Ca3GeO5 (space group I4/mcm)
functional: rigid-ion Morse (force field)
mean atomic volume: 13.0 Å³/atom

alpha-tungsten monocarbide, [11-20] axis strained uniaxially by +1.5%
functional: r²SCAN
mean atomic volume: 10.5 Å³/atom
expt.: unstrained WC (P-6m2): volume = 10.38 Å³/atom (diffraction)

BeAu2GeSe4 (space group Ama2)
functional: MACE-MPA-0 (machine-learned potential)
mean atomic volume: 24.0 Å³/atom

VNbO4 (space group P-421m)
functional: PET-OMat-S (machine-learned potential)
mean atomic volume: 11.6 Å³/atom

hafnium(IV) chloride (space group P2/c), -1% (001) biaxial strain
functional: rev-vdW-DF2
mean atomic volume: 26.6 Å³/atom
expt.: unstrained HfCl4 (P2/c): volume = 27.35 Å³/atom (diffraction)

C2N2Te3 (space group Pnma)
functional: r2SCAN+rVV10
mean atomic volume: 25.2 Å³/atom

MgCdMn2Te4 (space group R3m)
functional: HSE12s
remark: not the ground state
mean atomic volume: 34.0 Å³/atom

Sn8Ge3C5 (space group Pm)
functional: PET-OMAD-S (machine-learned potential)
mean atomic volume: 18.6 Å³/atom

Ba4Ta2O9 (space group P63/m)
functional: optPBE-vdW
mean atomic volume: 18.1 Å³/atom
expt.: volume = 17.83 Å³/atom (diffraction)

ZrSe3 (space group Cmcm), -1% biaxial strain in the (010) plane
functional: rev-vdW-DF2
mean atomic volume: 23.7 Å³/atom
expt.: unstrained ZrSe3 (P21/m): volume = 23.89 Å³/atom (diffraction)

ZnSn3O4 (space group P4mm)
functional: rev-vdW-DF2
mean atomic volume: 17.7 Å³/atom

ordered Ba2.5Sr0.5Ti2O7 (space group Amm2), at 1.5 GPa
functional: r²SCAN
mean atomic volume: 13.9 Å³/atom